Calculated properties

We ran r2SCAN on barium uranate in Pbcm and found that its energy of formation is -3.44 eV/atom. As measured, BaUO4 (Pbcm) has a formation enthalpy of -1988 kJ/mol, or -3.434 eV/atom.